With PBEsol, we obtain for Pd2Si2Y in #139 an a-axis lattice constant of 4.094 Å, a cell parameter along the c axis of 9.916 Å, a mass per unit volume of 7.151 g cm⁻³ and a mean nearest-neighbour (NN) spacing of 2.525 Å. In experiments on it, a = 4.128, c = 9.857 Å (powder, X-ray diffraction).
With PBEsol, we obtain for GaBAsSb in R3m (+1.6% biaxial strain in the (0001) plane) an a-axis lattice constant of 3.898 Å, a cell parameter along the c axis of 18.96 Å, a mass per unit volume of 5.534 g cm⁻³, a mean nearest-neighbour (NN) spacing of 2.236 Å, a min. Sb–1NN distance of 2.362 Å and a largest Sb–ligand distance in the first coordination shell of 2.635 Å.
With PBEsol, we obtain for zinc blende ZnTe an a-axis lattice constant of 6.068 Å, a mass per unit volume of 5.736 g cm⁻³, a mean nearest-neighbour (NN) spacing of 2.628 Å and an average bond length from Zn to its 4 closest atoms of 2.628 Å. In the lab, it shows a = 6.1 Å (300 K) and a density of 5.7 g/cm³ (300 K).
With PBEsol, we obtain for Pt2Al3 in P-3m1 an a-axis lattice constant of 4.203 Å, a cell parameter along the c axis of 5.187 Å, a mass per unit volume of 9.860 g cm⁻³ and a mean nearest-neighbour (NN) spacing of 2.514 Å. Measurements on it find a = 4.207, c = 5.173 Å (Ni2Al3 type, powder XRD with LaB6 standard). Measurements on Pt2Al3 (phase not stated) find a density of 9.862 g/cm³ (phase stable below 1794 K, X-ray).